Computed values

When HgO [F-43m] is calculated with PBE0 (remark: doubtful: the k-mesh, or the interpolation on it, may be too coarse), the calculated lowest direct bandgap is 0.626 eV.

We ran AM05 on tetragonal Ge2LaRh2 [No. 139] (at 8 gigapascals) and found that its mean density of states in a window of roughly ±0.2 eV centred on E_F is 0.519 states/eV per atom.

We ran DFT (r2SCAN) on rhombohedral CoCs2F6Li [No. 166] ((0001) biaxial strain, ε = +2%) and found that its magnetization M is 0.40 μB per atom.

When monoclinic NbSe5Ta [No. 6] is calculated with DFT-PBEsol (remark: doubtful: it includes the strain energy of another functional's geometry), the heat of formation is -0.36 eV per atom.

We ran GW (G0W0 from PBE) on orthorhombic ordered W0.5Mo0.5O3 [No. 38] and found that its calculated lowest direct bandgap is 2.919 eV.

We ran PBE+U on monoclinic Cr2Na3O6Sb [No. 12] and found that its magnetization M is 0.00 μB per atom.

When Ge5SiP6 [Cm] (+2.4% uniaxial strain along [100]) is calculated with PBE+D3(BJ), the maximum first-shell Ge–neighbour separation r_max is 2.484 angstrom and the average lateral strain is -0.213 %.

When orthorhombic GeO6Si2 [No. 21] (at 6 gigapascals) is calculated with DFT-PBEsol, the lattice constant a is 5.067 angstrom, the lattice constant b is 8.779 angstrom, the lattice parameter c is 5.629 angstrom, the D_calc is 2.982 g/cm^3, the mean NN distance is 1.614 angstrom and the d_min(Ge–first shell) is 1.719 angstrom.

We ran DFT-PBEsol on Zn2SSe [P3m1] and found that its heat of formation is -0.74 eV per atom.

We ran DFT-PBE on ZrRu2Nb2N5 [Imm2] (at 10 GPa) and found that its V/N is 10.3 A^3/atom.

We ran DFT (LDA) on rhombohedral ordered In0.5Al0.5P0.5Sb0.5 [No. 160] (biaxially strained by +4.5% in the (0001) plane, cell otherwise fixed) and found that its mean density of states in a window of roughly ±0.2 eV centred on E_F is 0.055 states/eV per atom, its E_strained − E_unstrained is 41.30 meV atom⁻¹ and its average in-plane stress (tensile positive) is 5.067 GPa.

When cubic CoFePd2 [No. 216] is calculated with PET-OMat-S (machine-learned potential), the min. optical phonon freq. at Γ (imag. as negative) is 136.8 cm⁻¹.

We ran PET-OMAD-S+D3(BJ) (machine-learned potential) on monoclinic ordered Hf0.5Zr0.25Ti0.25O2 [No. 12] ((001) biaxial strain, ε = -0.75%) and found that its V/N is 11.7 A^3/atom.

When triclinic ordered Sn0.5Ge0.5Se2 [No. 2] is calculated with PBE+D3(BJ), the total-energy difference E − E(ordered C2/m) is 0.213 meV atom⁻¹.

We ran HSE06@PBE on tetragonal AgNaO [No. 139] and found that its calculated lowest direct bandgap is 2.577 eV.

We ran mBJ on Mg2HfSnO6 [P4/mmm] and found that its harmonic average of the effective mass of holes over crystal directions is 1.820 m_e.

When orthorhombic ordered Ta0.5Nb0.5N [No. 44] is calculated with MACE-MPA-0+D3(BJ) (machine-learned potential), the min. optical phonon freq. at Γ (imag. as negative) is 136.7 cm⁻¹.

When tetragonal GeIScSe2 [No. 119] ((001) biaxial strain, ε = -2.4%) is calculated with DFT (LDA), the V/N is 27.9 A^3/atom.

We ran DFT-PBE on tetragonal CdClI2Mg2P [No. 123] and found that its heat of formation is -0.73 eV per atom.

When Ta2W2C3N [Fmm2] (-3% biaxial strain in the (001) plane) is calculated with DFT-PBE, the mean density of states in a window of roughly ±0.2 eV centred on E_F is 0.355 states/eV per atom, the E_strained − E_unstrained is 50.70 meV atom⁻¹ and the average in-plane stress (tensile positive) is -25.84 GPa.

When tetragonal O2PbZn [No. 99] (at 6 gigapascals) is calculated with rev-vdW-DF2, the lattice constant a is 3.989 angstrom, the lattice parameter c is 3.591 angstrom, the D_calc is 8.850 g/cm^3, the mean NN distance is 2.111 angstrom and the Pb-site bond length averaged over the 4 nearest neighbours is 2.408 angstrom.

We ran optB88-vdW on orthorhombic Co5Rh [No. 25] (remark: doubtful: it includes the strain energy of another functional's geometry) and found that its heat of formation is 0.04 eV per atom.

When Ta3VO10 [Amm2] is calculated with DFT-PBE, the V/N is 16.8 A^3/atom.

When monoclinic Al2GaN3 [No. 8] (Cm-type order, 50% pairs of dissimilar atoms) is calculated with PBE0@PBE, the calculated energy band gap is 5.15 eV. In experiments on Al2GaN3 (alloy, P63mc), the band gap is 4.87 eV (film, optical transmittance and reflectance).

When tetragonal CuOsZr2 [No. 123] is calculated with LDA+SOC, the mean density of states in a window of roughly ±0.2 eV centred on E_F is 0.819 states/eV per atom and the ⟨v_F⟩ is 3.175 10⁵ m/s.

When orthorhombic Ag2NiO6Si2 [No. 43] is calculated with DFT (r2SCAN), the magnetization M is 0.18 μB per atom.

We ran DFT-PBE on tetragonal Ga2LaO6Y [No. 123] (at 6 gigapascals) and found that its calculated energy band gap is 3.07 eV.

When baddeleyite-type hafnium(IV) oxide is calculated with AM05, the V/N is 11.3 A^3/atom. Experiment gives HfO2 (P21/c) a volume of 11.53 Å³/atom (diffraction).

When HfZrO4 [P-4m2] (at 4 GPa) is calculated with rev-vdW-DF2 (remark: doubtful), the harmonic average of the effective mass of holes over crystal directions is 1.626 m_e.

We ran DFT-PBE on tetragonal InN2Y [No. 129] (biaxially strained by +1.5% in the (001) plane, cell otherwise fixed) and found that its min. optical phonon freq. at Γ (imag. as negative) is 59.69 cm⁻¹.

When rhombohedral Mg2O6SiTi [No. 146] is calculated with DFT-PBE, the conduction-band effective mass is 2.06 m_e.

When rhombohedral C2N2VZr3 [No. 160] is calculated with DFT (r2SCAN), the V/N is 11.7 A^3/atom.